orthorhombic AgIrNbPt [Pmmm] | GGA-PBEsol | formation enthalpy: -0.15 eV/atom
orthorhombic Ge3Pb4Si [Pmm2] | GGA-PBEsol | formation enthalpy: 0.26 eV/atom
monoclinic gallium monoselenide (GaSe) [C2/m] | r2SCAN+D3(BJ) | formation enthalpy: -0.66 eV/atom [experimental value: GaSe (phase not stated): formation enthalpy = -38.5 kcal/mol (298 K)]
trigonal In2Rh2Sn [P-3m1] | RPA@r2SCAN | formation enthalpy: -0.47 eV/atom
orthorhombic Ga2InSb3 [Cmc21] | GGA-PBEsol | formation enthalpy: -0.08 eV/atom
trigonal Cd2Hg4STe5 [P3m1] | GGA-PBEsol | formation enthalpy: -0.22 eV/atom
monoclinic AgAsSr4 [P2/m] | rVV10 | formation enthalpy: -0.49 eV/atom
Cu3Pt [I4/mmm] | WC | formation enthalpy: -0.11 eV/atom [experimental value: Cu3Pt (Pm-3m): formation enthalpy = -43.2 kJ/mol]
tetragonal Au2GeTe4Zn [I-42m] | GGA-PBEsol | formation enthalpy: -0.07 eV/atom
rhombohedral Cs3PS3 [R3m] | MACE-MPA-0 (machine-learned potential) | formation enthalpy: -0.93 eV/atom
HfO2 [Pnma] | r²SCAN (remark: doubtful: two programs disagree under PBEsol) | formation enthalpy: -3.77 eV/atom [experimental value: HfO2 (monoclinic, P21/c): formation enthalpy = -1144.7 kJ/mol (298 K)]
hexagonal AsNiY [P-6m2] | MACE-MPA-0 (machine-learned potential) | formation enthalpy: -1.06 eV/atom